First-principles data

formula, space group, case, theory, remark, result, experiment
titanium digermanide, No. 71, -, PBE, -, average volume per atom 16.4 Å3/atom, TiGe2 (Fddd): volume = 15.97 Å³/atom (diffraction)
IrCo, Pm, -, PET-OMat-S (machine-learned potential), -, formation energy 0.05 eV/atom, -
MoTe2, -, "sheet, +4.8% uniaxial strain along a shortest lattice vector", PBE0@PBE, -, ionization potential (IP) 5.42 eV, -
MoSeTe, No. 187, -, r²SCAN+D3(BJ), -, average volume per atom 22.8 Å3/atom, -
SnGe3Te4, R-3m, +1.6% biaxial strain in the (10-10) plane, PBEsol, -, theoretical electronic band gap 0.00 eV, -
Co3PtSi4, No. 146, -, MACE-MPA-0 (machine-learned potential), -, elastic tensor component C44 74.38 GPa; Poisson's ratio νH in the Hill approximation 0.345; longitudinal wave speed cL in a polycrystal 6.238 km s⁻¹; isotropic aggregate VS 3.031 km s⁻¹; Debye temperature (elastic) 446.7 K, -
Re2TaTi, No. 10, (001)-plane biaxial strain: -1.5%, PET-OMAD-S (machine-learned potential), -, strain energy 7.007 meV atom⁻¹; mean in-plane stress σ∥ (positive = tensile) -4.963 GPa, -
BaO6SnZr2, No. 123, P = 8 GPa, PBEsol, -, a-axis length 4.102 Å; c-axis length 8.198 Å; density 6.434 g/cm³; mean nearest-neighbour distance 2.214 Å; shortest Ba–X distance (X in the first shell) 2.901 Å; first-shell Ba bond distance (max.) 2.914 Å, -
MgO6Zn5, No. 156, -1.5% strain applied along the [1-100] axis, PBEsol, -, strain energy 1.043 meV atom⁻¹; uniaxial stress σ (positive in tension) -1.766 GPa, -
Hf6NiSb2, No. 189, -, PBEsol, -, average volume per atom 20.0 Å3/atom, -
L12 ScGa3, Pm-3m, -, SevenNet-l3i5 (machine-learned potential), without LO-TO splitting, highest phonon wavenumber at q = 0 (without LO–TO splitting) 198 cm^-1, -
InGa2N3, Cm, -3% biaxial strain in the (001) plane, HSE06@PBE, -, theoretical lowest direct band-gap energy E_dir 1.920 eV, -